First-principles data

Compound & Symmetry & System & Functional & Calculated band gap [eV] & measured \\
\hline
zincblende AlP & F-43m, No. 216 & - & HSE06@PBE & 2.35 & band gap = 2.49 eV (300 K, indirect) \\
TiRh & P4/mmm, No. 123 & biaxial ε_∥ = -1%, (110) plane & PBE & 0.00 & unstrained TiRh (phase not stated): band gap = 0 eV (a metal, no gap) \\
ordered Mg0.25Cd0.25Zn0.5O & Pm, No. 6 & uniaxially strained by +2.4% along [010] & HSE06@PBE & 2.32 & - \\
InAl3O6 & R3 & - & HSE06@PBE & 5.42 & - \\
AgCuZn2 & P4/mmm, No. 123 & - & PBEsol & 0.00 & - \\
BaMgBiCl & P4/nmm, No. 129 & pressurized to 1 GPa & PBEsol & 0.00 & - \\
LiCuO & Cmme, No. 67 & - & LDA & 1.15 & - \\
GdRu2Pb2 & I4/mmm, No. 139 & - & PBEsol & 0.00 & - \\
ordered In0.125Ga0.875Se0.875S0.125 & P3m1, No. 156 & - & PBE0@PBE & 2.11 & - \\
In2GaAl3N6 & P3m1 & - & GW (G0W0@PBE) & 3.01 & - \\
2H-WSe2 & P63/mmc, No. 194 & - & LDA & 0.93 & band gap = 1.2 eV (indirect) \\
Na2V3S6Te & P-62m, No. 189 & sheared by +1.12% between the [0001] and [1-100] axes & PBEsol & 0.00 & - \\
LiAgGa2 & Fm-3m, No. 225 & - & PBEsol & 0.00 & - \\
EuPtGe3 & I4mm & - & PBEsol & 0.00 & - \\
MgAl2SiO6 & P-3m1, No. 164 & under biaxial strain of +3% in the (0001) plane, other dimensions fixed & r²SCAN & 1.22 & - \\
Li4BaN2 & I41/amd, No. 141 & biaxial ε_∥ = +1%, (110) plane & PBE+D3(BJ) & 0.77 & - \\
ordered GeS0.5Se0.5 & - & two-dimensional (2D) nanosheet, biaxial strain ε_∥ = -1% & HSE06@PBE & 1.79 & - \\
Sr2HfPbO6 & Fm-3m, No. 225 & - & HSE06@PBE & 4.30 & - \\
HfGeSi2O8 & Pmmm & - & HSE06@PBE & 3.66 & - \\
MoSnSe4 & - & two-dimensional (2D) nanosheet & HSE06 & 0.00 & - \\
ZnGeN2 & P3m1 & +2.25% biaxial strain in the (0001) plane, other dimensions held & PBE+D3(BJ) & 0.00 & unstrained ZnGeN2 (Pna21): band gap = 3.2 eV \\
ordered Hf0.75Zr0.25O2 & P-4m2, No. 115 & biaxial ε_∥ = -1.5%, (100) plane & HSE06@PBE & 6.27 & - \\
LiScZr2 & Pmm2, No. 25 & pressurized to 6 GPa & vdW-DF-C09 & 0.00 & - \\
ordered Mg0.5Zn0.5O & P-6m2, No. 187 & biaxial ε_∥ = -0.5%, (10-10) plane & HSE06@PBE & 3.00 & Mg0.5Zn0.5O (alloy, P63mc): band gap = 4.5 eV (film) \\